{"compound": "kochkarite (PbBi₄Te₇)", "method": "PET-OMAD-S+D3(BJ) (machine-learned potential)", "volume per atom [Å^3/atom]": 31.6}
{"compound": "Na₃NbO₈", "space_group": "No. 121", "method": "PBE0@PBE", "theoretical band-gap energy [eV]": 5.84}
{"compound": "Cd₂Hg₅Te₇", "space_group": "No. 160", "method": "PET-MAD-S 1.6 (machine-learned potential)", "ΔE_f [eV atom⁻¹]": -0.32}
{"compound": "LiNbTeO6", "space_group": "R3", "method": "GGA-PBE", "lowest zone-center optical phonon frequency (negative if imaginary) [cm-1]": 159.4, "⟨ε_∞⟩": 5.272, "mean long-wavelength refractive index": 2.296, "birefringence (n_e − n_o)": 0.056}
{"compound": "rock-salt ScN", "space_group": "Fm-3m", "system": "+3.38% shear strain between [110] and [001]", "method": "DFT-LDA", "remark": "without LO-TO splitting", "ω_max(Γ) [cm-1]": 323, "measured": "ScN (Fm-3m): highest zone-centre phonon 340.7 cm⁻¹ (film, spectroscopic ellipsometry)"}
{"compound": "CaZrPd4P4", "space_group": "C2/m", "method": "r²SCAN", "unit-cell parameter a [Å]": 10.70, "b-axis length [Å]": 4.007, "c-axis lattice parameter [Å]": 8.086, "density [g/cm³]": 7.041, "nearest-neighbor distance averaged over all atoms [Å]": 2.432, "conventional unit-cell parameter β [degrees]": 112.1}
{"compound": "Cr₃Se₄", "space_group": "No. 12", "system": "spins ferromagnetic", "method": "HSE", "net magnetization [Bohr magnetons per atom]": 1.43}
{"compound": "SnTe", "space_group": "No. 63", "method": "PW91", "remark": "doubtful: it includes the strain energy of another functional's geometry", "ΔE_f [eV atom⁻¹]": -0.24, "measured": "SnTe (cubic, Fm-3m): formation enthalpy -61 kJ/mol"}
{"compound": "Eu2AlSi6", "space_group": "C2/m", "method": "PBE+U", "maximum spin magnetic moment on a single atom [Bohr magnetons]": 6.690}
{"compound": "monoclinic ZrO₂", "system": "+1% uniaxial strain along [001]", "method": "GGA-PBE", "CBM effective mass [mₑ]": 1.55}
{"compound": "ScBN₂", "space_group": "No. 8", "system": "+1% biaxial strain in the (001) plane", "method": "GGA-PBE", "maximum distance from B to its first-shell neighbors [Å]": 1.693, "out-of-plane strain ε_⊥ for the (001) orientation [%]": -0.810}
{"compound": "β-Ge3N4", "space_group": "P63/m", "method": "HSE06@PBE", "theoretical minimum direct band gap [eV]": 3.307}
{"compound": "CaCdZn", "space_group": "No. 46", "method": "PBE+D3(BJ)", "mean density of states in a window of roughly ±0.2 eV centred on E_F [states/eV per atom]": 0.570}
{"compound": "YRh₂Ge₂", "space_group": "No. 139", "method": "r²SCAN", "mean density of states in a window of roughly ±0.2 eV centred on E_F [states/eV per atom]": 0.433}
{"compound": "Pb₂HfTiO₆", "space_group": "No. 99", "method": "GGA-PBEsol", "ΔE_f [eV atom⁻¹]": -2.56}
{"compound": "OsAl₂", "space_group": "No. 71", "method": "r²SCAN", "remark": "doubtful", "ΔE_f [eV atom⁻¹]": -0.27}
{"compound": "HfSnS₄", "space_group": "No. 164", "method": "PBE+D3(BJ)", "elastic stiffness constant C33 [GPa]": 37.52, "elastic stiffness constant C44 [GPa]": 10.86, "ν_H": 0.226}
{"compound": "ordered VS₀.₅Se₁.₅", "space_group": "No. 156", "method": "GGA-PBE", "net magnetization [Bohr magnetons per atom]": 0.27}
{"compound": "Ba₂HgB₂O₆", "space_group": "No. 166", "method": "PBE+D3", "theoretical band-gap energy [eV]": 1.42}
{"compound": "BaCaHfZrO₆", "space_group": "No. 82", "system": "+1% biaxial strain in the (100) plane", "method": "r²SCAN", "CBM effective mass [mₑ]": 1.16}
{"compound": "GeBi₂S₂Te₂", "space_group": "No. 119", "method": "GGA-PBE", "remark": "doubtful: it includes the strain energy of another functional's geometry", "ΔE_f [eV atom⁻¹]": -0.05}
{"compound": "In₂GaAl₂Sb₅", "space_group": "No. 8", "system": "-4.5% biaxial strain in the (001) plane, other dimensions held", "method": "optB88-vdW", "hole effective mass (harmonic mean over directions) [mₑ]": 0.113}
{"compound": "Hf₂Au₃Al₃", "space_group": "No. 38", "method": "GGA-PBEsol", "density [g/cm³]": 12.34, "nearest-neighbor distance averaged over all atoms [Å]": 2.778, "unit-cell parameter a [Å]": 4.659, "b-axis length [Å]": 5.996, "c-axis lattice parameter [Å]": 9.916, "mean distance d_avg of the 12 nearest atoms from the Al site [Å]": 2.897}
{"compound": "Cd₄Al₆O₁₂S", "space_group": "No. 217", "method": "GGA-PBE", "unit-cell parameter a [Å]": 8.943, "density [g/cm³]": 3.880, "nearest-neighbor distance averaged over all atoms [Å]": 1.887, "measured": "a = 8.82 Å (powder)"}